When GeSe (Pnma) is measured, a = 10.818, b = 3.833, c = 4.388 Å (powder XRD, on the paper's own axes) and the density is 5.6 g/cm³ (orthorhombic, 298 K). r²SCAN+rVV10 predicts that α-GeSe [Pnma] has a length of lattice vector a of 10.97 Å, a unit-cell parameter b of 3.800 Å, a c of 4.540 Å, a D_calc of 5.322 g/cm3, a mean nearest-neighbour (NN) spacing of 2.558 Å and a d_min(Se–first shell) of 2.558 Å.